First-principles data

We ran AM05 on CuAgAu (space group I4mm) and found that its volume is 15.1 Å3/atom.
When Sc4SSe5 (space group C2/m) is calculated with DFT (PBEsol), the volume is 22.7 Å3/atom.
We ran PET-OMAD-S+D3(BJ) (machine-learned potential) on AlGaInN3 (space group Cm) and found that its volume is 12.1 Å3/atom.
When PbGe7 (space group R3) is calculated with r2SCAN meta-GGA, the volume is 23.0 Å3/atom.
When AlCu2Ni2 (space group I4/mmm) ((001)-plane biaxial strain: -1%) is calculated with r2SCAN+rVV10, the volume is 11.2 Å3/atom.
When LiScAlBiO6 (space group R3) (+1.5% uniaxial strain along [1-100]) is calculated with r2SCAN+SOC, the volume is 11.0 Å3/atom.
When CdSrO2 (space group P3121) is calculated with SCAN+rVV10, the volume is 17.8 Å3/atom.
When AuCd-type PtNb is calculated with r2SCAN+rVV10, the volume is 16.1 Å3/atom.
We ran DFT (PBEsol) on SiSe2 (space group C2221) and found that its volume is 27.9 Å3/atom. Experiment gives SiSe2 (Ibam) a volume of 28.28 Å³/atom (diffraction).
When CdZnCuMgSe4 (space group I-4) is calculated with PET-OMAD-S (machine-learned potential), the volume is 23.9 Å3/atom.
We ran r2SCAN+SOC on Sn3Rh5 (space group Cmmm) and found that its volume is 16.0 Å3/atom.
When ordered In0.6Ga0.2Al0.2N (space group R3m) ((10-10)-plane biaxial strain: -3%) is calculated with PET-OMat-S (machine-learned potential), the volume is 13.6 Å3/atom.
We ran DFT (PBEsol) on HfPdGeSi (space group Pmn21) and found that its volume is 17.0 Å3/atom.
When V2S5 (space group C2/c) is calculated with DFT (PBEsol), the volume is 17.3 Å3/atom.
We ran PET-MAD-S 1.6 (machine-learned potential) on Mg3Cu2In (space group P4/mmm) (-0.75% biaxial strain in the (001) plane) and found that its volume is 17.5 Å3/atom.
When CuV2S4 (space group Imm2) is calculated with HSE06 hybrid DFT, the volume is 17.9 Å3/atom.